* gadolinium nickel silicide GdNi9Si4 [I4/mcm]: r²SCAN (remark: the magnetic order is undecided) magnetic moment per atom 0.52 μ_B/atom
* cesium calcium chromium fluoride Cs2CaCrF6 [P4/mmm]: r2SCAN+U D_calc 4.56 g cm⁻³, ΔE vs. competing phases 53 meV per atom
* europium copper phosphide EuCuP [I41md]: r²SCAN shear modulus μ 55 GPa, Young's modulus (Y) 135 GPa
* Br1 H1 Sc1 [R-3m]: r2SCAN+rVV10 monolayer ionization potential 3.52 eV, vacuum level offset ΔE_vac between the two sides of an isolated layer 0.00 eV, calculated bandgap difference ΔEg (isolated layer minus bulk crystal) 0.00 eV, total magnetic moment per area of an isolated single layer 0 μB per nm², energy cost of exfoliation per unit area (ΔE_exf) 15.8 meV/Å^2
* intermetallic GdMg2Au3 [P-3m1]: r²SCAN B0 85 GPa
* H1 Se2 V1 [P63/mmc], no spin: r2SCAN+rVV10 D_calc 5.79 g cm⁻³, cohesive energy 3.79 eV atom⁻¹
* B1 N6 P3 [P-1]: GGA-PBE volume 10.0 Å³/atom
* rubidium thorium uranium oxide Rb2ThUO6 [P4/mmm]: r²SCAN D_calc 6.99 g cm⁻³, ΔE vs. competing phases 119 meV per atom, cohesive energy 6.12 eV atom⁻¹
* CsIr2Ga2 [I4/mmm]: r²SCAN magnetic moment per atom 0.00 μ_B/atom
* potassium lithium manganese sulfide KLiMnS2 [I-4m2]: PBEsol+DMFT at 600 K magnetic-ion contribution to the states at the poorer edge of that gap 32 %
* lithium calcium antimonide LiCaSb [P63/mmc]: r²SCAN heat of formation -1.08 eV atom⁻¹
* CsKCa2F6 [Imm2]: r2SCAN0 calculated lowest direct bandgap 10.14 eV, D_calc 3.47 g cm⁻³, ΔE vs. competing phases 16 meV per atom
* rubidium vanadium bromide RbVBr3 [P63/mmc]: r²SCAN max. atomic moment 2.50 Bohr magnetons, μ_0M_s 0.00 T, E(lowest non-FM order) − E(FM) -113 meV per magnetic atom [experiment: ordered moment = 1.53 μB (for V, neutron diffraction)]
* lithium gallium oxide LiGaO2 [Pmc21]: r²SCAN volume 10.6 Å³/atom [experiment: LiGaO2 (Pna21): volume = 10.75 Å³/atom (diffraction)]
* intermetallic Ca4AuHgCd2 [P4/mmm]: r²SCAN calculated bandgap 0.00 eV
* Fe2TcO3Cl4 [Immm]: r2SCAN+U+rVV10 D_calc 3.84 g cm⁻³, ΔE vs. competing phases 53 meV per atom
* KNi2O4 [P21/m]: r2SCAN+rVV10 volume 12.3 Å³/atom
* Na2Fe2Se3S [C2]: r2SCAN+rVV10 max. atomic moment 3.41 Bohr magnetons, μ_0M_s 0.00 T, E(lowest non-FM order) − E(FM) -470 meV per magnetic atom
* As1 B1 O3 [P21/c]: GGA-PBE magnetic moment per atom 0.00 μ_B/atom
* barium scandium uranium oxide Ba2ScUO6 [Fm-3m]: r2SCAN+U D_calc 7.03 g cm⁻³, ΔE vs. competing phases -78 meV per atom
* B1 H4 K1 [Pm-3n]: r²SCAN magnetic moment per atom 0.00 μ_B/atom
* Br1 I4 Ta1 [C2/m]: optB86b-vdW heat of formation -0.51 eV atom⁻¹
* yttrium nickel antimonide YNiSb [F-43m]: r²SCAN energy cost of separating out antimony as the elemental solid 1.90 eV per Sb atom, first-step mass loss due to Sb release 12.9 %
* calcium lead titanium oxide CaPbTi2O6 [P4mm]: r²SCAN calculated bandgap 2.36 eV
* NbAu2Zn [Fm-3m]: r²SCAN volume 16.9 Å³/atom
* strontium gadolinium silver sulfide SrGdAgS3 [C2/m]: r2SCAN+rVV10 magnetic moment per atom 0.00 μ_B/atom
* titanium telluride Ti5Te4 [I4/m]: GGA-PBEsol D_calc 6.70 g cm⁻³, DOS at the Fermi level 0.75 per eV per atom
* mercury manganese fluoride Hg2MnF6 [P-31m]: r2SCAN+U magnetic moment per atom 0.00 μ_B/atom
* europium nickel boride EuNi4B4 [P42/n]: GGA-PBE shear modulus μ 74 GPa, Young's modulus (Y) 196 GPa
* berdesinskiite (TiV2O5): GGA-PBE magnetic moment per atom 0.50 μ_B/atom
* sodium thallium chloride Na5Tl2Cl7 [Cmmm]: r2SCAN+rVV10 D_calc 3.75 g cm⁻³, cohesive energy 3.24 eV atom⁻¹
* Cs2TlScF6 [I4/m]: r²SCAN heat of formation -3.34 eV atom⁻¹